First-principles data

We ran WC on InGa3Al2P6 (Cm) and found that its theoretical bandgap energy is 1.30 eV.
When Ga₃P₂As (P3m1, No. 156) is calculated with PBEsol, the theoretical E_g (direct) is 1.169 eV.
When PbSnSTe (Pmmn, No. 59) is calculated with PBE, the E_form is -0.38 eV/atom.
When PbP (C2/m, No. 12) is calculated with rVV10, the cell volume per atom is 27.9 Å^3/atom.
We ran HSE06@PBE on CsAlH4 (I-4m2) (on the lattice of RbAlH4) and found that its theoretical E_g (direct) is 5.326 eV.
We ran r2SCAN on MgO (Fm-3m) (at 9 GPa) and found that its cell volume per atom is 8.8 Å^3/atom. In the lab, MgO (Fm-3m) at ambient pressure shows a volume of 9.33 Å³/atom (diffraction).
We ran EAM (force field) on Fe₅Co₂PdNi₂ (P4/mmm, No. 123) (remark: doubtful: it relaxed to a cell whose proportions differ from the given one's by over 8%) and found that its bulk modulus K is 158 GPa.
We ran MS2 on HfTaSnS₆ (P3m1, No. 156) and found that its N(E) within ~0.2 eV of E_F is 0.248 states/eV per atom.
When In₄AlGa₃N₇P (Pm, No. 6) (+1.5% (001) biaxial strain) is calculated with GFN1-xTB (tight binding), the cell volume per atom is 16.1 Å^3/atom.
When CSi7 (R3) (+1.6% biaxial strain in the (0001) plane, other dimensions held) is calculated with PET-MAD-S 1.6 (machine-learned potential), the strain energy per atom is 5.770 meV/atom and the average of the two in-plane principal stresses (tension taken as positive) is 3.541 GPa.
When CoPd (R-3m, No. 166) (ε_[0001] = -1.5%, uniaxial) is calculated with PBEsol, the strain averaged over the two transverse directions is 0.371 %.
We ran PBEsol+D3(BJ) on cubic SrSnO3 (Pm-3m) and found that its structural energy difference relative to the Imma form is 46.92 meV/atom.
When KLuS₂ (R-3m, No. 166) (external pressure of 1 GPa) is calculated with PBEsol, the lowest ω_opt(Γ) (< 0 if imaginary) is 106.7 1/cm.
When BaNi₂PAs (P4mm, No. 99) (nonmagnetic calculation) is calculated with rVV10 (remark: doubtful: it includes the strain energy of another functional's geometry), the total energy minus that of the run with ferromagnetic starting moments is 6.84 meV per Ni atom.
When PbSiSb₂ (R3m, No. 160) (external pressure of 4 GPa) is calculated with LDA (remark: doubtful: the k-mesh, or the interpolation on it, may be too coarse), the N(E) within ~0.2 eV of E_F is 0.374 states/eV per atom.
When Na₂MgSiO₄ (C222₁, No. 20) is calculated with MACE-MPA-0 (machine-learned potential), the lowest ω_opt(Γ) (< 0 if imaginary) is 57.01 1/cm.